DFT results

[r2SCAN] Lu6Pd16In7 (Fm-3m): heat of formation = -0.77 eV per atom
[r2SCAN] Rh5BaP3 (P4/nmm): heat of formation = -0.91 eV per atom
[r2SCAN] FeTcTi2 (P4/mmm): heat of formation = -0.37 eV per atom
[r2SCAN+U] ZnNi12O16H10F4 (C2/m): heat of formation = -1.36 eV per atom
[r2SCAN] Al4V (P21/m): heat of formation = -0.23 eV per atom
[r2SCAN] CeRh2As (Pnma): heat of formation = -0.94 eV per atom
[r2SCAN+rVV10] Y7SbI24 (R3): heat of formation = -1.47 eV per atom
[HSEsol] Al2MgSiC3 (P21/c): heat of formation = -0.12 eV per atom
[r2SCAN] PtP2 (Pnnm): heat of formation = -0.75 eV per atom
[r2SCAN] Mg2Hf3Zr2O12 (P-1): heat of formation = -3.57 eV per atom
[r2SCAN] Zn3SiAs2S2 (P-4m2): heat of formation = -0.60 eV per atom
[r2SCAN+rVV10] Pt2Rh3Ge (P3m1): heat of formation = -0.16 eV per atom
[optB86b-vdW] Sr3As2S6 (R3c): heat of formation = -1.33 eV per atom
[r2SCAN+U] KMnW2O8 (P-1): heat of formation = -2.21 eV per atom
[r2SCAN+rVV10] Bi2Te3 (R-3m): heat of formation = -0.24 eV per atom; vs lab value: formation enthalpy = -79.21 kJ/mol (powder, 298 K, EMF of concentration cells)
[r2SCAN] Ga5ZnHf (P4/mmm): heat of formation = -0.10 eV per atom